Task: estimate the DFT-r2SCAN result for orthorhombic IrAg$_2$Zn$_8$ (Immm).
Answer: lattice constant a 4.197 Å, lattice constant b 6.788 Å, lattice constant c 11.49 Å, density 9.443 g/cm³, mean distance to the nearest neighbour 2.584 Å and shortest distance between two atoms 2.555 Å

Task: estimate the DFT (LDA) result for orthorhombic IrCu (Fddd).
Answer: volume 12.5 Å³ per atom

Q: What does PET-OMAD-S (machine-learned potential) give for rhombohedral Ga$_4$AlN$_2$As$_3$ (R3m)?
A: The volume is 17.6 Å³ per atom.

Q: What does BEEF-vdW give for triclinic La$_6$AsP$_2$Te$_3$ (P$\bar{1}$)?
A: The density of states within about 0.4 eV of the Fermi level is 0.497 states/eV per atom.

Task: estimate the HSEsol result for the (100) surface of LaNi2SnP (P4/nmm) (8.5 Å film).
Answer: computed band gap 0.00 eV

Q: What does DFT-r2SCAN give for the (010) surface of orthorhombic Al$_2$GaPAs$_2$ (Imm2) (17.8 Å film)?
A: The mean distance to the nearest neighbour is 2.392 Å, the distance between the film's outermost nuclei is 16.32 Å and the shortest distance between two atoms is 2.337 Å.

Q: What does AM05 give for substitutional antimony on the selenium site in orthorhombic Cd$_3$ZnS$_2$Se$_2$ (Cmm2) (1 in 8) (remark: doubtful: the moment doesn't fit the electron count, so bands are partly filled on this k-mesh)?
A: The net spin moment of the cell is 0.853 μB and the largest spin moment on one atom is 0.187 μB.

Task: estimate the DFT-r2SCAN result for the (100) surface of orthorhombic InMnF$_3$ (Ama2) (6.1 Å film) (remark: not the ground state).
Answer: net magnetic moment 1.00 μB per atom

Q: What does DFT-r2SCAN give for substitutional tungsten on the niobium site in tetragonal Zr$_2$NbSi$_2$ (P4/mbm) (1 in 6)?
A: The substitution energy is 0.70 eV.

Task: estimate the v2-sregTM result for Ta substituting for Nb in HfNb2C3 (P-3m1) (1 in 8).
Answer: density of states within about 0.4 eV of the Fermi level 0.301 states/eV per atom

Q: What does DFT-r2SCAN give for substitutional chromium on the manganese site in CrB-type MnB (1 in 12)?
A: The substitution energy is 0.28 eV.

Task: estimate the DFT-r2SCAN result for substitutional gallium on the germanium site in tetragonal CuTiGe (I4/mmm) (1 in 18).
Answer: substitution energy 0.48 eV

Q: What does HSE12s give for a (100) thin film of TiWCu (about 8 Å thick (on the ordered crystal's own axes), with Ag for the outermost Cu)?
A: The computed band gap is 0.00 eV.

Q: What does DFT-r2SCAN give for substitutional indium on the palladium site in rhombohedral PtPd$_3$Al$_3$Ge (R3) (1 in 12)?
A: The density of states within about 0.4 eV of the Fermi level is 0.293 states/eV per atom.

Q: What does DFT-PBEsol give for the (001) surface of Zr8Si (I4/mmm) (6.3 Å film)?
A: The work function is 3.68 eV.

Task: estimate the DFT-r2SCAN result for rhombohedral V$_3$Cr$_3$W$_2$ (R$\bar{3}$m).
Answer: density 10.61 g/cm³, mean distance to the nearest neighbour 2.569 Å, lattice constant a 8.371 Å, lattice constant c 5.236 Å, mean distance from W to its 8 nearest neighbours 2.581 Å and mean distance from Cr to its 8 nearest neighbours 2.581 Å

Q: What does HISS give for the (10$\bar{1}$1) surface of rhombohedral Au$_4$Zn (R$\bar{3}$m) (5.0 Å film)?
A: The density of states within about 0.2 eV of the Fermi level is 0.254 states/eV per atom.

Q: What does DFT-PBEsol give for the (100) surface of tetragonal MoRh$_2$Co (I4/mmm) (7.5 Å film)?
A: The net magnetic moment is 0.23 μB per atom.

Q: What does DFT-PBEsol give for substitutional bismuth on the antimony site in trigonal Pd$_6$SiSb$_2$ (P31m) (1 in 12)?
A: The substitution energy is 0.56 eV.

Task: estimate the rMGGAC result for the (001) surface of monoclinic VMo$_4$ (C2/m) (5.3 Å film).
Answer: density of states within about 0.2 eV of the Fermi level 0.906 states/eV per atom

Q: What does HISS give for the (010) surface of orthorhombic VW$_4$Si$_{10}$ (Fmmm) (7.8 Å film)?
A: The work function is 4.66 eV.

Q: What does DFT-PBEsol give for the neutral zirconium self-interstitial in orthorhombic HfZr$_3$ (Pmm2) (32-atom cell, Zr-rich)?
A: The formation energy is 2.92 eV.

Task: estimate the B3LYP result for orthorhombic ScNbO$_4$ (Pnc2).
Answer: computed widest gap near the Fermi level 5.233 eV and computed gap between filled and empty levels 5.233 eV
Experimentally, ScNbO4 (monoclinic wolframite-type, P2/c) has a band gap of 4.8 eV (powder, UV-vis diffuse reflectance).

Task: estimate the r²SCAN+rVV10 result for the (10$\bar{1}$0) surface of hexagonal MgCuP (P6$_3$mc) (3.4 Å film) (remark: doubtful).
Answer: work function 4.07 eV